Calculated properties

Within DFT-r2SCAN, BAl3P3Sb in P3m1 (remark: without LO-TO splitting) is found to have a highest Γ-point phonon frequency of 671 cm-1. Within SevenNet-0 (machine-learned potential), Sr<sub>4</sub>SbBiO in I4mm (remark: without LO-TO splitting) is found to have a highest Γ-point phonon frequency of 264 cm-1. Within PET-OMat-S (machine-learned potential), the sodium thallium iron sulfide NaTlFe<sub>2</sub>S<sub>4</sub> in Cm (remark: not the ground state) is found to have a highest Γ-point phonon frequency of the simulation cell of 426.9 cm-1. V<sub>3</sub>Ge<sub>2</sub>Sn in P3m1 was studied in DFT-PBEsol (remark: doubtful), where its E<sub>form</sub> equals 0.39 eV/atom. the calcium tantalum oxide CaTa<sub>2</sub>O<sub>6</sub> in C2/m was studied in DFT-r2SCAN, where its E<sub>form</sub> equals -3.24 eV/atom. the Y-Au compound YAu<sub>5</sub> in F-43m was studied in DFT-HSE06, where its E<sub>form</sub> equals -0.46 eV/atom. the Ti-Cu compound TiCu<sub>3</sub> in Pmmn (-1.5% uniaxial strain along [100]) was studied in DFT-PBEsol, where its average DOS within approximately ±0.2 eV of the Fermi level equals 0.643 states/eV per atom, its elastic strain energy equals 2.166 meV/atom and its longitudinal stress in uniaxial tension (+) or compression (−) equals -3.830 GPa. Cu4Zr2Se5S in Cm was studied in DFT-PBEsol, where its calculated band-gap energy equals 0.17 eV. Within DFT-PBEsol, LaCuO3 in R-3c is found to have a V/N of 11.3 Å^3/atom. When it is measured, the volume is 11.54 Å³/atom (diffraction). Sc4Te3SeS3 in C2 was studied in DFT-PBEsol, where its E<sub>form</sub> equals -1.51 eV/atom. HfSiO<sub>4</sub> in I4<sub>1</sub>/amd (-1% biaxial strain in the (100) plane) was studied in DFT-r2SCAN (remark: without LO-TO splitting), where its highest Γ-point phonon frequency equals 1051 cm-1. Experiment gives unstrained HfSiO4 (I41/amd) a highest zone-centre phonon of 1022 cm⁻¹ (powder, Raman spectroscopy). Within DFT-r2SCAN, the Nb-Cu compound NbCu in Pmmn is found to have a calculated density of 8.592 g/cm^3, an average nearest-neighbor distance of 2.648 Å, a unit-cell edge length a of 2.951 Å, a unit-cell parameter b of 3.554 Å, a cell length c of 5.767 Å and a mean distance between the niobium site and the 12 closest atoms of 2.826 Å. the cadmium tin zinc telluride CdSnZn<sub>2</sub>Te<sub>4</sub> in I-4 (+0.75% uniaxial strain along [001]) was studied in GW (G₀W₀@HSE06), where its calculated band-gap energy equals 1.22 eV. Within DFT (LDA), Y3HfO in Pm-3m is found to have a V/N of 20.8 Å^3/atom. ordered AlP<sub>0.5</sub>As<sub>0.5</sub> in P3m1 (+1.5% uniaxial strain along [0001]) was studied in GFN1-xTB (tight binding), where its elastic strain energy equals 1.820 meV/atom and its longitudinal stress in uniaxial tension (+) or compression (−) equals 1.802 GPa. the Zr-Nb-Mn compound ZrNb<sub>2</sub>Mn in Immm was studied in DFT-PBEsol, where its calculated band-gap energy equals 0.00 eV.